NaCl-type CHf; r²SCAN; average volume per atom: 12.5 Å³/atom
Ga₈PSb₇ in F4̄3m; HSE; average volume per atom: 27.8 Å³/atom
AsIO₅ in Cc; r²SCAN; average volume per atom: 15.2 Å³/atom
benitoite-type KMgO₉P₃; r²SCAN; average volume per atom: 13.3 Å³/atom; vs observed: volume 13.19 Å³/atom (diffraction)